Computed values

At the PET-OMat-S (machine-learned potential) level, Ti2W5 in Fmmm (-0.75% biaxial strain parallel to (001)) shows a strain-induced change in total energy of 2.023 meV per atom and a mean in-plane stress (negative in compression) of -2.739 GPa.
At the GGA-PBEsol level, ordered GaAs0.875Sb0.125 in R3 shows a volumetric mass density of 5.772 g/cm^3, an average nearest-neighbor distance of 2.462 Å, a lattice parameter a of 9.947 Å, a c-axis length of 12.13 Å and a ⟨d_NN⟩ (Ga site, 4-fold coordination) of 2.516 Å.
At the DFT-LDA level, ordered Cs0.5K0.5SnAs in P3m1 shows a m_h* (harmonic average over directions) of 0.263 m₀.
At the HSE06 hybrid DFT level, V6MnCo in Cmmm (P4/mmm ordering) shows a density of electronic states g(E) within roughly 0.4 eV on either side of the Fermi level of 0.645 states/eV per atom.
At the GGA-PBEsol level, Fe2Pd7 in Fmmm (AFM stacking of FM (110) layers) shows a density of electronic states g(E) within roughly 0.4 eV on either side of the Fermi level of 1.023 states/eV per atom, a maximum spin magnetic moment on a single atom of 3.216 μB and a ΔE relative to the FM-initialized calculation of 72.63 meV per Fe atom.
At the HSE06+D3(BJ) level, C12H16Cl2AuN4O2 in P-1 shows an atomic volume of 10 Å3/atom.
According to r2SCAN meta-GGA, InAlSb2 in R3m (-1% biaxial strain in the (0001) plane) has a theoretical direct band gap of 0.882 eV.
At the DFT-LDA level, K2NiF4-type Ca2GeO4 shows an atomic volume of 11 Å3/atom. Experiment gives Ca2GeO4 (Pnma) a volume of 14.46 Å³/atom (295 K, diffraction).
According to r2SCAN meta-GGA, MoRu4Cu in I422 (cell parameters taken from MoCo4Cu) has a reflectance at 589 nm of 64.65 %, a real part of the complex refractive index at 589 nm of 4.636, an extinction coefficient k at 589 nm of 4.548, a real part of the complex refractive index at 193 nm of 1.241 and an extinction coefficient k at 193 nm of 3.026.
According to r2SCAN meta-GGA, Mg4Cd3Se5Te2 in R3m has a formation energy per atom of -1.0 eV atom⁻¹.
At the MACE-MPA-0 (machine-learned potential) level, Hf4ZnC3 in P63/mmc shows a second-order elastic constant C44 of 100.6 GPa, a Poisson's ratio ν_H in the Hill approximation of 0.214, a longitudinal sound velocity v_l (polycrystalline) of 5.162 km s⁻¹, a transverse elastic wave velocity in the polycrystal of 3.112 km s⁻¹ and a Debye temperature Θ_D from the average sound velocity of 420.1 K.
At the r²SCAN+D3(BJ) level, MgSnBr6 in P312 shows an atomic volume of 28 Å3/atom.
At the GGA-PBEsol level, TiNb6In in Amm2 (at 4.5 GPa) shows a density of electronic states g(E) within roughly 0.2 eV on either side of the Fermi level of 0.898 states/eV per atom.
At the DFT-LDA level, Ba3Mg2Cu2As4 in P-3m1 shows a formation energy per atom of -0.9 eV atom⁻¹.
At the TM level, Fe5Ni6Al in Immm (remark: doubtful: it includes the strain energy of another functional's geometry) shows a formation energy per atom of -0.1 eV atom⁻¹.
At the GGA-PBEsol level, Pb2Cd2SnSe5 in R3m shows a lattice parameter a of 4.177 Å, a c-axis length of 101.3 Å, a volumetric mass density of 7.505 g/cm^3 and an average nearest-neighbor distance of 2.907 Å.